DFT results

| crystal | space group | system | method | remark | result | measured |
|---|---|---|---|---|---|---|
| Co4CuAgAl2 | Cmmm | +1.5% biaxial strain in the (001) plane | HISS | - | computed energy band gap 0.00 eV | - |
| CuSeO3 | P-1 | at 4 GPa | HSE06+D3(BJ) | not the ground state | average volume per atom 12.1 Å3/atom | CuSeO3 (P21/c) at ambient pressure: volume 13.36 Å³/atom (diffraction) |